Computed values

[PET-MAD-S 1.6 (machine-learned potential)] Y3AgAs2Te2 in P-4m2: ΔH_f = -1.12 eV/atom
[PET-OMat-S (machine-learned potential)] Ru2Cr in C2/m, +1.2% biaxial strain in the (001) plane: energy relative to the unstrained structure = 5.264 meV/atom, mean in-plane stress σ_∥ (positive = tensile) = 5.315 GPa
[WC] InScB2N4 in P4/mmm (remark: doubtful: it includes the strain energy of another functional's geometry): ΔH_f = 0.34 eV/atom
[PBEsol] BiYS in P4/nmm: polycrystalline transverse sound velocity = 2.210 km/s, θ_D from the mean sound velocity = 251.8 K
[PBEsol] AlGa2InAs4 in I-4: calculated minimum direct band gap = 0.549 eV
[MS1] Co8Fe4SiGe3 in Pm-3m: density of states N(E) averaged over approximately E_F ± 0.4 eV = 0.443 states/eV per atom, spin polarization ratio near the Fermi energy = -25.77 %, largest local magnetic moment (spin contribution) = 3.074 μB
[r²SCAN+D3(BJ)] WTaS2Te2 in P3m1, -2.4% biaxial strain in the (0001) plane: unit-cell edge length a = 3.301 Å, unit cell dimension c = 26.92 Å, density = 8.946 g/cc, average nearest-neighbor distance = 2.571 Å, shortest S–X distance (X in the first shell) = 2.413 Å, largest S–ligand distance in the first coordination shell = 2.437 Å
[GFN1-xTB (tight binding)] Ag8Si in I4/mmm: bulk modulus B = 117 GPa
[PBEsol] Li6SrF8 in R-3 (remark: doubtful): hole effective mass (harmonic mean over directions) = 3.997 m0
[r²SCAN+SOC] Fe2Al2BaO7 in P6_3/m, at 4.5 GPa: largest local magnetic moment (spin contribution) = 4.147 μB, maximum magnitude of the site-projected orbital moment = 0.012 μB
[EAM (force field)] Ag5Ti in P4/mmm (remark: without LO-TO splitting): ω_max(Γ) = 223 cm-1
[HSE06+D3] TiBr2Cl in Amm2, -0.5% biaxial strain in the (100) plane: calculated minimum direct band gap = 1.705 eV, energy relative to the unstrained structure = 0.337 meV/atom, mean in-plane stress σ_∥ (positive = tensile) = -0.089 GPa
[rev-vdW-DF2] GeSb2S4 in R3m, -0.8% biaxial strain in the (0001) plane: average volume per atom = 23.1 Å^3/atom
[PBEsol] Ba2RuZnO6 in Fm-3m (remark: not the ground state): bulk modulus B = 142 GPa
[PBEsol] Cu: average volume per atom = 11.4 Å^3/atom; vs experiment: volume = 11.83 Å³/atom (diffraction)
[PBEsol] Li2HfSSe2 in C2/m (remark: doubtful): m_e* = 0.72 m0